{"compound": "GaN", "experimental value": "static permittivity = 8.9 (300 K)", "method": "PW91", "static dielectric constant": 10.8}
{"compound": "trigonal LaScO₃", "space_group": "P3m1", "experimental value": "LaScO3 (Pnma): static permittivity = 30 (298 K)", "method": "GGA-PBE", "static dielectric constant": 25.7}
{"compound": "alpha-quartz SiO₂", "system": "(0001) in-plane biaxial strain of -3%", "experimental value": "unstrained SiO2 (quartz, P3121): static permittivity = 4.5 (at 1.8 GHz)", "method": "GGA-PBEsol", "static dielectric constant": 4.8}
{"compound": "α-HAlO₂", "method": "GGA-PBEsol", "static dielectric constant": 9.0}
{"compound": "rock-salt MgS", "experimental value": "static permittivity = 11 (rock salt)", "method": "GGA-PBEsol", "static dielectric constant": 14.6}
{"compound": "wurtzite ZnS", "space_group": "P63mc", "system": "-2% uniaxial strain along [11-20]", "experimental value": "unstrained ZnS (F-43m): static permittivity = 8.9 (300 K, oscillator fit to infrared reflectivity)", "method": "GGA-PBEsol", "static dielectric constant": 8.8}
{"compound": "tetragonal PbZrO₃", "space_group": "P4mm", "system": "same cell size and shape as PbTiO₃", "experimental value": "unstrained PbZrO3 (Pbam): static permittivity = 200 (ceramic, at 1 MHz)", "method": "GGA-PBEsol", "static dielectric constant": 105.7}
{"compound": "A-type La₂O₃", "system": "(0001) in-plane biaxial strain of -3%", "experimental value": "unstrained La2O3 (P-3m1): static permittivity = 30 (approximate)", "method": "GGA-PBEsol", "static dielectric constant": 23.3}
{"compound": "NaCl", "experimental value": "static permittivity = 5.62 (static)", "method": "PBE+D3", "static dielectric constant": 6.4}
{"compound": "hexagonal KSrCO₃F", "space_group": "P-6m2", "method": "r²SCAN", "static dielectric constant": 11.2}
{"compound": "trigonal CaCdZnSe₃", "space_group": "P3m1", "method": "GGA-PBEsol", "remark": "doubtful", "static dielectric constant": 10.0}
{"compound": "gamma-CuI", "system": "(111) in-plane biaxial strain of -1.5%", "experimental value": "unstrained CuI (F-43m): static permittivity = 6.5", "method": "GGA-PBEsol", "remark": "doubtful", "static dielectric constant": 7.7}